Calculated properties

Measurements on CsGeCl3 (R3m) find a highest zone-centre phonon of 237 cm⁻¹ (powder, unpolarised Raman). r2SCAN predicts that rhombohedral CsGeCl<sub>3</sub> (remark: without LO-TO splitting) has a maximum zone-center phonon frequency (no LO-TO splitting) of 242 cm^-1.
HSE06 predicts that monoclinic GeHfO<sub>4</sub> [P2<sub>1</sub>/c] has a calculated energy band gap of 4.4 eV.
r2SCAN gives tetragonal Mg<sub>2</sub>SeS [P-4m2] (superlattice with a 3 + 3 repeat) an atomic volume of 24 Å3/atom.
r2SCAN predicts that triclinic RbCdYBr<sub>5</sub>Cl [P1] (uniaxially strained by +2% along [001]) has a strain-induced change in total energy of 0.307 meV atom⁻¹ and a uniaxial stress (+ tensile, − compressive) of 0.135 GPa.
r2SCAN predicts that orthorhombic Ag<sub>4</sub>Zn<sub>2</sub>InGa [Cmmm] has an average distance d<sub>avg</sub> from Ga to the 12 nearest atoms of 2.877 Å.
PBEsol predicts that monoclinic Sn<sub>6</sub>SeTe<sub>5</sub> [C2/m] has an average distance from the Sn site to its 6 nearest neighbors of 3.118 Å.
r2SCAN+rVV10 predicts that monoclinic CoSbS<sub>4</sub> [C2/m] has a ρ of 4.345 g/cm^3, a mean NN distance of 2.322 Å, a cell length a of 11.50 Å, a unit-cell parameter b of 3.477 Å, a c of 6.004 Å and a lattice angle β of the conventional cell of 100.3 °.
LDA predicts that cubic HfRuIrAl [F-43m] (uniaxially strained by +2% along [111]) has an atomic volume of 15 Å3/atom.